When Ga6P5As in R3 is calculated with SevenNet-0 (machine-learned potential), the cell volume per atom is 21.3 Å^3/atom.

We ran PET-MAD-S 1.6+D3(BJ) (machine-learned potential) on rhombohedral Al₃As₃BiGa in R3m, rhombohedral and found that its cell volume per atom is 24.6 Å^3/atom.

We ran DFT (PBE) on barium monoferrite (BaFe₂S₄) in I4/m, tetragonal (ε_[100] = +2%, uniaxial) and found that its cell volume per atom is 22.6 Å^3/atom.

When ScPb2NbO6 in Pmm2 (-1.5% biaxial strain in the (010) plane) is calculated with DFT (PBE), the cell volume per atom is 14.2 Å^3/atom.

We ran MEAM (force field) on bcc molybdenum ((001) plane strained biaxially by +1.6%) and found that its cell volume per atom is 15.9 Å^3/atom. Experiment gives unstrained Mo (Im-3m) a volume of 15.57 Å³/atom (diffraction).

When AgIn in P-6m2 (+4.5% biaxial strain in the (0001) plane) is calculated with r2SCAN+rVV10, the cell volume per atom is 21.2 Å^3/atom.

When trigonal magnesium zinc oxide (MgZn₃O₄) in P3m1, trigonal ((112̄0) plane strained biaxially by -1.2%) is calculated with DFT (PBEsol), the cell volume per atom is 11.7 Å^3/atom.

When tetragonal Pb₂SSe in P4̄m2, tetragonal is calculated with DFT (PBE), the cell volume per atom is 39.6 Å^3/atom.

When Ti4CrC5 in R-3m (-1.5% biaxial strain in the (0001) plane) is calculated with DFT (PBE), the cell volume per atom is 9.6 Å^3/atom.

When ReSnTe4 in P3m1 is calculated with rev-vdW-DF2, the cell volume per atom is 28.3 Å^3/atom.

We ran DFT (PBEsol) on rhombohedral Ti₂TaNbCo₈ intermetallic in R3m, rhombohedral (ε_[112̄0] = +3%, uniaxial) and found that its cell volume per atom is 12.1 Å^3/atom.

We ran DFT (PBEsol) on K2NiF4-type barium orthoplumbate and found that its cell volume per atom is 17.7 Å^3/atom. Experimentally, Ba2PbO4 (I4/mmm) has a volume of 17.53 Å³/atom (diffraction).

We ran r2SCAN meta-GGA on hexagonal CMoN₂Ta₂ in P6̄m2, hexagonal and found that its cell volume per atom is 10.8 Å^3/atom.

When paraelectric LN is calculated with DFT (PBEsol), the cell volume per atom is 10.6 Å^3/atom. Measurements on it find a volume of 10.29 Å³/atom (diffraction).

We ran DFT (PBE) on orthorhombic PtAu₂ intermetallic in Cmcm, orthorhombic and found that its cell volume per atom is 17.1 Å^3/atom.

We ran CHGNet 0.3.0 (machine-learned potential) on orthorhombic Co₂Al₁₃Cd intermetallic in Amm2, orthorhombic (remark: doubtful: it relaxed to a cell whose proportions differ from the given one's by over 8%) and found that its cell volume per atom is 17.0 Å^3/atom.

When hcp technetium in P6₃/mmc, hexagonal is calculated with DFT (PBEsol), the cell volume per atom is 14.0 Å^3/atom. In the lab, Tc (P63/mmc) shows a volume of 14.30 Å³/atom (diffraction).

When rhombohedral AsGa₂In₂P₃ in R3m, rhombohedral is calculated with MACE-MPA-0+D3(BJ) (machine-learned potential), the cell volume per atom is 23.7 Å^3/atom.

We ran DFT (PBEsol) on hexagonal AgRu intermetallic in P6̄m2, hexagonal and found that its cell volume per atom is 14.9 Å^3/atom.

When hexagonal molybdenum monoarsenide in P6₃/mmc, hexagonal is calculated with r2SCAN meta-GGA, the cell volume per atom is 16.2 Å^3/atom.

When hexagonal HfZr₃ intermetallic in P6̄m2, hexagonal is calculated with PET-OMAD-S (machine-learned potential), the cell volume per atom is 22.3 Å^3/atom.

We ran DFT (PBEsol) on orthorhombic AlCu intermetallic in Pmmn, orthorhombic and found that its cell volume per atom is 13.2 Å^3/atom. Experimentally, AlCu (C2/m) has a volume of 14.03 Å³/atom (diffraction).

When orthorhombic hafnium tin selenide (HfSnSe₄) in Cmmm, orthorhombic is calculated with PET-OMat-S (machine-learned potential), the cell volume per atom is 27.5 Å^3/atom.

We ran PET-OMAD-S (machine-learned potential) on hexagonal KYAu₁₀ intermetallic in P6/mmm, hexagonal and found that its cell volume per atom is 20.1 Å^3/atom.